According to DFT-r2SCAN, orthorhombic Cu2ZnGeS4 (Ama2) (under biaxial strain of +1.5% in the (100) plane) has an electronic density of states near the Fermi level (within about 0.4 eV) of 0.294 states/eV per atom, a strain energy E$_s$ of 2.308 meV atom⁻¹ and a half-trace of the in-plane stress tensor (compression negative) of 1.451 GPa.
According to TM, CoAuCu$_4$Sn$_6$ (P$\bar{3}$m1) (at p = 10 GPa) has an electronic density of states near the Fermi level (within about 0.4 eV) of 0.378 states/eV per atom.
At the r²SCAN+rVV10 level, Cr$_2$B (Fddd) (under uniaxial strain of +1.5% in the [100] direction) (remark: doubtful: the average over energy may be far from the value at the Fermi level itself, and can even change the other way) shows an electronic density of states near the Fermi level (within about 0.4 eV) of 0.758 states/eV per atom.
At the DFT (LDA) level, MoSn$_3$S$_8$ (P3m1) shows an electronic density of states near the Fermi level (within about 0.4 eV) of 0.230 states/eV per atom.
At the r²SCAN+rVV10 level, Hf$_5$S$_3$Se$_6$Te (P3m1) shows an electronic density of states near the Fermi level (within about 0.4 eV) of 0.153 states/eV per atom.
According to DFT-HSE06, Rh2AgGe (Fm-3m) has an electronic density of states near the Fermi level (within about 0.4 eV) of 0.322 states/eV per atom.
According to mTASK, Pd3Te8 (R-3) (+2.4% uniaxial strain along [0001], other dimensions held) has an electronic density of states near the Fermi level (within about 0.4 eV) of 0.478 states/eV per atom.
According to DFT-r2SCAN, IrPtCo6Si4 (Pm) (-0.5% biaxial strain in the (001) plane) has an electronic density of states near the Fermi level (within about 0.4 eV) of 0.545 states/eV per atom, a degree of spin polarisation around E$_F$ of -32.11 % and a maximum local spin moment of 1.239 Bohr magnetons.
At the DFT-r2SCAN level, HfNb$_5$CrN$_7$ (I4mm) shows an electronic density of states near the Fermi level (within about 0.4 eV) of 0.382 states/eV per atom, a degree of spin polarisation around E$_F$ of 9.92 % and a maximum local spin moment of 2.962 Bohr magnetons.
At the HSEsol level, W (I4/mmm) shows an electronic density of states near the Fermi level (within about 0.4 eV) of 0.494 states/eV per atom.
According to DFT-PBEsol, MgScTi$_4$Co$_6$ (I4/mmm) (at p = 5 GPa) has an electronic density of states near the Fermi level (within about 0.4 eV) of 0.837 states/eV per atom, a degree of spin polarisation around E$_F$ of 7.95 % and a maximum local spin moment of 0.394 Bohr magnetons.
According to DFT-r2SCAN, V$_5$W$_3$Pd$_4$ (I4mm) (I4mm atomic arrangement with 33% mixed pairs) has an electronic density of states near the Fermi level (within about 0.4 eV) of 0.770 states/eV per atom and a relative energy taking the I4mm atomic ordering with 50% unlike-species pairs as zero of -31.48 meV atom⁻¹.
According to DFT-HSE06, Ta3Pt2Ni (P21/m) has an electronic density of states near the Fermi level (within about 0.4 eV) of 0.435 states/eV per atom.
At the DFT (LDA) level, Nb$_3$GeO$_6$ (P6$_3$22) (+0.8% equibiaxial strain in (0001)) shows an electronic density of states near the Fermi level (within about 0.4 eV) of 0.430 states/eV per atom.
According to BEEF-vdW, Ti$_6$Co$_5$Cu (Immm) has an electronic density of states near the Fermi level (within about 0.4 eV) of 1.072 states/eV per atom, a degree of spin polarisation around E$_F$ of 20.47 % and a maximum local spin moment of 0.866 Bohr magnetons.
At the optB88-vdW level, Ba$_2$Ca$_2$Hg$_4$BiSb$_3$ (Cm) shows an electronic density of states near the Fermi level (within about 0.4 eV) of 0.323 states/eV per atom.
According to DFT-PBEsol, La4Tl3 (R-3) has an electronic density of states near the Fermi level (within about 0.4 eV) of 1.056 states/eV per atom, a Hill-averaged shear modulus G$_H$ of 16.22 GPa, a Young's modulus E in the Hill approximation of 43.77 GPa, a single-crystal elastic constant C11 of 78.51 GPa, a single-crystal elastic constant C12 of 38.90 GPa and a single-crystal elastic constant C13 of 29.64 GPa.
According to DFT-HSE06, ScFeSi (Pnma) has an electronic density of states near the Fermi level (within about 0.4 eV) of 0.622 states/eV per atom.
At the DFT (LDA) level, Hf$_3$CrSe$_8$ (P$\bar{3}$m1) shows an electronic density of states near the Fermi level (within about 0.4 eV) of 0.353 states/eV per atom, a degree of spin polarisation around E$_F$ of 51.37 % and a maximum local spin moment of 2.474 Bohr magnetons.
According to r²SCAN+D3(BJ), Mo4ReS9Te (Cm) (-2.4% biaxial strain in the (001) plane, other dimensions held) has an electronic density of states near the Fermi level (within about 0.4 eV) of 0.369 states/eV per atom, a degree of spin polarisation around E$_F$ of 18.37 % and a maximum local spin moment of 0.512 Bohr magnetons.
At the DFT-r2SCAN level, ZrNbO$_4$ (Pmmm) shows an electronic density of states near the Fermi level (within about 0.4 eV) of 0.418 states/eV per atom.
According to DFT-r2SCAN, NbMo2Pt2Al6 (Cm) has an electronic density of states near the Fermi level (within about 0.4 eV) of 0.607 states/eV per atom.
According to DFT (LDA), InSb (Cmcm) has an electronic density of states near the Fermi level (within about 0.4 eV) of 0.419 states/eV per atom.
According to DFT (LDA), Au$_{12}$Zn$_3$Cu (Im$\bar{3}$m) (remark: doubtful: the k-mesh, or the interpolation on it, may be too coarse) has an electronic density of states near the Fermi level (within about 0.4 eV) of 0.334 states/eV per atom.
According to DFT-r2SCAN, Zr$_4$Co$_3$NiSi$_4$ (Pm) ([010], [001] shear strain component = +0.75%) has an electronic density of states near the Fermi level (within about 0.4 eV) of 0.651 states/eV per atom, a strain energy E$_s$ of 0.328 meV atom⁻¹ and a τ of 0.958 GPa.
At the DFT-HSE06 level, Pd$_4$Co$_4$Si$_3$Ge (Pm) shows an electronic density of states near the Fermi level (within about 0.4 eV) of 0.232 states/eV per atom, a degree of spin polarisation around E$_F$ of 6.91 % and a maximum local spin moment of 1.769 Bohr magnetons.
According to DFT (LDA), C$_{10}$H$_8$Cl$_2$AgI$_2$N$_2$ (P$\bar{1}$) (-3.6% equibiaxial strain in (001)) has an electronic density of states near the Fermi level (within about 0.4 eV) of 0.112 states/eV per atom.
According to HISS, Ti$_8$NiCu$_3$ (P4/mmm) has an electronic density of states near the Fermi level (within about 0.4 eV) of 0.414 states/eV per atom.
According to DFT-PBEsol, Ti$_2$TaNbCo$_{12}$ (P4/mmm) (+1.6% [100] uniaxial strain, lateral dimensions fixed) has an electronic density of states near the Fermi level (within about 0.4 eV) of 1.288 states/eV per atom, a strain energy E$_s$ of 2.939 meV atom⁻¹ and a σ$_{uniaxial}$ (tensile > 0) of 5.590 GPa.
According to DFT-HSE06, TiAu$_4$ (Pnma) has an electronic density of states near the Fermi level (within about 0.4 eV) of 0.311 states/eV per atom.
Experimentally, unstrained MnB2 (P6/mmm) has an ordered moment of 2.6 μB (for Mn, by neutron diffraction). At the DFT-PBEsol level, MnB2 (P6/mmm) (-1.2% uniaxial strain along [0001]) shows an electronic density of states near the Fermi level (within about 0.4 eV) of 0.272 states/eV per atom, a maximum local spin moment of 2.138 Bohr magnetons, an E$_{MAE}$ (easy axis > 0) of -0.025 meV atom⁻¹, a magnetocrystalline anisotropy energy density (positive for an easy axis) of -0.540 MJ/m³, an orbital contribution to the magnetic moment of the most magnetic element of 0.008 Bohr magnetons and a strain energy E$_s$ of 1.022 meV atom⁻¹.
According to r²SCAN+SOC, Ni$_2$GeS$_4$ (Fd$\bar{3}$m) (+1.5% equibiaxial strain in (001)) has an electronic density of states near the Fermi level (within about 0.4 eV) of 0.701 states/eV per atom, a strain energy E$_s$ of 1.417 meV atom⁻¹ and a half-trace of the in-plane stress tensor (compression negative) of 0.885 GPa.